DFT results

Calculations on trigonal Ca3Bi2 [P-3m1] with HSE06 yield a calculated direct band gap of 0.812 eV.

Calculations on Mg3ZnSe4 [P-43m] with PBEsol yield an electron effective mass m* of 0.16 m_e.

With PBE+D3, we obtain for antifluorite Na2S a V/N of 22.4 Å3/atom. Measurements on it find a volume of 23.39 Å³/atom (diffraction).

Calculations on AlB2-type YB2 [P6/mmm] with r2SCAN yield a ρλ figure of merit for basal-plane transport of 11.17 10⁻¹⁶ Ω m² and a c-axis resistivity scaling figure of merit (ρ_0λ) of 14.98 10⁻¹⁶ Ω m².